Simulation summary

zinc-blende ZnSe (F-43m), under uniaxial strain of +1.2% in the [110] direction by HSE06@PBE -> calculated direct band gap 2.312 eV [experimental value: unstrained ZnSe (F-43m): band gap 2.7 eV (bulk)]
orthorhombic monocalcium ferrite (CaFe₂O₄) (Cmcm), under uniaxial strain of +2% in the [001] direction by rigid-ion Morse (force field) -> strain energy 2.925 meV/atom, stress along the uniaxial loading direction (positive for tension) 4.484 GPa
rhombohedral TiCrCo₂Sb₂ (R3m) by SevenNet-0 (machine-learned potential) -> Hill-averaged shear modulus GH 34.71 GPa, E_Hill 94.20 GPa, elastic stiffness constant C11 146.3 GPa, elastic stiffness constant C12 80.98 GPa, elastic stiffness constant C13 91.42 GPa, elastic stiffness constant C33 173.2 GPa
trigonal Al₃P₂As (P3m1) by GFN1-xTB (tight binding) (remark: without LO-TO splitting) -> maximum zone-center phonon frequency (no LO-TO splitting) 414 cm⁻¹
VP2 (C2/m), on the lattice of NbP2 by PBEsol -> average nearest-neighbour interatomic distance 2.482 angstrom, average distance from the V site to its 8 nearest neighbors 2.560 angstrom
rhombohedral AgLiTaNbO₆ (R3), under uniaxial strain of +1% in the [0001] direction by MACE-MPA-0 (machine-learned potential) -> atomic volume 12 A^3/atom
Bi₃Sb₃SeS₂Te₆, sheet, ε_biax = -0.8% in plane by HSE06@PBE (remark: doubtful) -> electron affinity (EA) 3.6 eV
trigonal W₂Ti₂S₃Se₅ (P3m1) by vdW-DF-cx -> atomic volume 20 A^3/atom
orthorhombic Mg₃FeSi₂O₈ (Pmc2₁), under biaxial strain of +1% in the (001) plane by MACE-MPA-0 (machine-learned potential) -> atomic volume 11 A^3/atom
Ti2PN (P4/mmm), at 3 GPa by LDA -> calculated electronic band gap 0.0 eV
AuSbPCl (P3m1) by r²SCAN+rVV10 (remark: doubtful) -> density of electronic states g(E) within roughly 0.2 eV on either side of the Fermi level 0.337 states/eV per atom
bismuth thiobromide (BiSBr), sheet, ε_biax = +1.5% in plane by PBE (remark: doubtful) -> hole conductivity effective mass (directional harmonic mean) 0.288 m_e
orthorhombic TiVGe₂Si₂ (F222) by r²SCAN -> density of electronic states g(E) within roughly 0.2 eV on either side of the Fermi level 0.340 states/eV per atom
BaZnOS (Cmcm), -3% uniaxial strain along [100] by LDA -> atomic volume 18 A^3/atom [experimental value: unstrained BaZnOS (Cmcm): volume 19.47 Å³/atom (240 K, diffraction)]
hexagonal MoRu (P-6m2), P = 7.5 GPa by LDA -> density of electronic states g(E) within roughly 0.2 eV on either side of the Fermi level 0.881 states/eV per atom, mean magnitude of the group velocity on the Fermi surface 5.195 10⁵ m/s
trigonal Ni₄Au₅Sn₃ (P3m1) by PBEsol -> E_f 0.0 eV atom⁻¹
tetragonal Al₃PAs₂ (I-4m2) by PBE -> calculated electronic band gap 1.5 eV
tetragonal Mn₃Co₃Ni₄ (P4mm) by MACE-MPA-0 (machine-learned potential) -> E_f 0.0 eV atom⁻¹
Zr₂TaNbS₄Se₄, sheet, ε_biax = -0.75% in plane by rev-vdW-DF2 (remark: doubtful) -> workfunction 5.5 eV
monoclinic Sc₂InGaS₆ (Cm), under biaxial strain of -1% in the (001) plane by PBE -> calculated electronic band gap 1.4 eV
rhombohedral La₄Zr₃O₁₂ (R-3) by PBEsol -> atomic volume 14 A^3/atom
monoclinic Sn₅Sb (Cm), shear strain of +1.12% between the [010] and [100] directions by PBE -> density of electronic states g(E) within roughly 0.2 eV on either side of the Fermi level 0.517 states/eV per atom, strain energy 0.244 meV/atom, τ_shear 0.218 GPa
tetragonal B₂NP (P-4m2) by PBE -> elastic stiffness constant C13 108.3 GPa, elastic stiffness constant C33 492.4 GPa, elastic stiffness constant C44 240.1 GPa
Ni4Si3Ge (Pm) by PET-OMat-S (machine-learned potential) -> lowest zone-centre optic mode frequency (negative when imaginary) 137.7 cm⁻¹